CuPS (space group Pnma, No. 62) by Boltzmann equation in r2SCAN+rVV10 (remark: without scattering by electrons) -> average lattice thermal conductivity at 300 K (r2SCAN+rVV10) 11.13 W/mK
CsGa$_7$ (space group R$\bar{3}$m, No. 166) by DFT-r2SCAN -> bulk elastic modulus 44 GPa
Mn$_6$Fe$_2$Co (space group Amm2, No. 38), (100)-oriented surface by DFT-r2SCAN -> surface energy σ 1.90 J/m^2
BaMg$_{11}$Au (space group C2/m, No. 12), (011)-oriented surface by DFT-r2SCAN -> surface energy σ 0.76 J/m^2
YCo (space group Pm-3m) by DFT-r2SCAN -> magnetization M 0.00 μ_B/atom; vs observed: YCo (amorphous): saturation moment per atom = 0.3 μB (film, 4.2 K)
ErFe2B2 (space group I4/mmm, tetragonal) by DFT-r2SCAN -> mass density 8.80 g/cc, formation energy ΔE$_{cp}$ relative to the most competing phases 46 meV per atom, DOS at the Fermi level 0.29 per eV per atom
Ru2CuAl3 (space group Cmmm) by DFT-r2SCAN -> magnetization M 0.00 μ_B/atom
Ti3Ge (space group I-4) by DFT-r2SCAN (remark: the magnetic order is undecided) -> max. atomic moment 0.39 μ_B, saturation magnetisation μ_0M_s 0.00 T, magnitude of the spin polarisation P at the Fermi energy 0.00 %, E(lowest non-FM order) − E(FM) -3 meV per magnetic atom
TiW$_2$Re (space group F$\bar{4}$3m, No. 216) by DFT-r2SCAN -> magnetization M 0.00 μ_B/atom
Hf3BN2 (space group Cmcm) by r2SCAN, at 300 K with vibrations -> r2SCAN volume at 300 K including vibrational effects 12.12 Å³ per atom
half-Heusler MnNiSb (space group F-43m), (110) surface by DFT-r2SCAN -> surface energy σ 1.31 J/m^2
AlSiCN (space group Pmn2$_1$, No. 31), temperature: 900, bands: hse06, carriers: holes, doping: 19 by r2SCAN's bands fitted to HSE06's (with spin-orbit coupling) -> band-gap energy of the bands employed, from HSE06 with spin-orbit coupling (SOC) 4.03 eV
Sr$_5$V$_3$O$_{13}$ (space group P6$_3$/m, No. 176) by DFT-r2SCAN -> mass density 4.07 g/cc, formation energy ΔE$_{cp}$ relative to the most competing phases 20 meV per atom, cohesive energy of the solid 5.89 eV atom⁻¹
BaPd (space group Cmcm) by DFT-r2SCAN -> enthalpy of formation -0.58 eV atom⁻¹
KAu$_3$Cd$_4$ (space group P4/mmm, No. 123) by DFT-r2SCAN -> bulk elastic modulus 56 GPa
Li$_2$MgIn (space group Fm$\bar{3}$m, No. 225) by r2SCAN, for the best-conducting or the mean polarisation (remark: above a zero of ε1 at 1.70 eV that is too damped to count) -> energy ħω_pl of the lowest plasma resonance (highest-conductivity or mean polarisation) 11.19 eV
yttrium scandium gallium garnet (Y$_3$Sc$_2$Ga$_3$O$_{12}$) by DFT-r2SCAN -> magnetization M 0.00 μ_B/atom
ZnGaON (space group Pmc2$_1$, No. 26) by DFT-HSE06 -> HSE06 minimum same-k energy spacing from the lowest conduction band to the next near the conduction band minimum (up to 5 eV) 2.75 eV
half-Heusler TiPtGe (space group F$\bar{4}$3m, No. 216) by Boltzmann equation in r2SCAN+rVV10 -> r2SCAN BTE coherent share of κ$_{lat}$ at 300 K 0.85 %, lattice thermal conductivity anisotropy ratio κ$_{max}$/κ$_{min}$ at 300 K (BTE, r2SCAN) 1.00, minimum principal component of κ$_{ph}$(300 K) from the BTE at the r²SCAN level 28.88 W/mK, average frequency-normalised phonon broadening at 300 K from r2SCAN including dispersion interactions 0.4 %, average lattice thermal conductivity at 300 K (r2SCAN+rVV10) 28.88 W/mK
Li$_4$Bi$_2$O$_5$ (space group P$\bar{1}$, No. 2) by AMSET (on r2SCAN's bands) -> electron mobility in the photodiode 6.8 cm²/(V s), hole mobility in the photodiode 5.7 cm²/(V s)
chalcopyrite CdSnP2 (space group I-42d), temperature: 300, mass of: Cd, mass: 56.2 by Boltzmann equation in r2SCAN+rVV10, with Cd's mass set to 56.2 -> wave-like tunneling fraction of the lattice thermal conductivity at 300 K from the Boltzmann transport equation in r2SCAN with the mass of one element altered 1.00 %, four-phonon scattering fraction for heat-carrying modes at 300 K from the Boltzmann transport equation with r2SCAN and an altered atomic mass for one element 21.0 %, mean free path Λ$_{50}$ at which the normalized cumulative κ$_{lat}$ reaches 0.5 (r²SCAN BTE, one element's mass modified, T = 300 K) 316.0 nm, a-axis lattice thermal conductivity κ$_{lat}$ at 300 K with mass substitution on one element (r2SCAN, phonon BTE) 23.42 W/mK, r2SCAN lattice thermal conductivity κ$_{lat}$ in the b direction at 300 K from the Boltzmann transport equation with one element's mass altered 23.42 W/mK, c-axis lattice thermal conductivity at 300 K from the Boltzmann transport equation in r2SCAN with the atomic mass of one element altered 25.78 W/mK
SrZn5 (space group P6/mmm), (21-32) surface by DFT-r2SCAN -> electron work function 3.42 eV
NiAs-type AlP (space group P6$_3$/mmc, No. 194), (11$\bar{2}$0)-oriented surface by DFT-r2SCAN -> surface energy σ 0.78 J/m^2
Sn2Te5 (space group C2/m) by Meep, on r2SCAN with the gap of HSE06 -> wire-grid extinction ratio (ER) at λ = 365 nm 34.2 dB, wire-grid polarizer transmittance at 365 nm 66 %
CdBi$_2$ (space group Pnnm, No. 58) by r2SCAN+rVV10 -> mass density 9.63 g/cc, formation energy ΔE$_{cp}$ relative to the most competing phases 77 meV per atom, cohesive energy of the solid 2.06 eV atom⁻¹, DOS at the Fermi level 0.47 per eV per atom
Mn5Ga3 (space group Cmmm) by r2SCAN, with independent particles -> k$_{film}$(248 nm) 2.40, n (film, λ = 248 nm) 1.86
RuPSe (space group P21/c) by DFT-r2SCAN -> enthalpy of formation -0.54 eV atom⁻¹
Ru$_8$Rh (space group I4/mmm, No. 139) by DFT-r2SCAN -> shear modulus of elasticity 199 GPa, Young's modulus E 498 GPa
LaRhSn (space group P$\bar{6}$2m, No. 189) by anisotropic Eliashberg theory in PBEsol, with spin-orbit coupling -> superconducting critical temperature from the anisotropic Eliashberg equations with spin-orbit interaction 3.9 K
BiSbTe$_3$ (space group Pnma, No. 62) by r2SCAN with spin-orbit coupling -> E$_{inv}$ (r2SCAN, negative for inverted bands) 0.51 eV
Rb$_2$CrO$_4$ (space group Pnma, No. 62) by DFT-r2SCAN -> cell volume per atom 18.5 Å³ per atom; vs observed: volume = 18.61 Å³/atom (diffraction)
DyNiZn (space group P$\bar{6}$2m, No. 189) by DFT-r2SCAN -> mass density 9.14 g/cc, formation energy ΔE$_{cp}$ relative to the most competing phases 1 meV per atom, DOS at the Fermi level 0.70 per eV per atom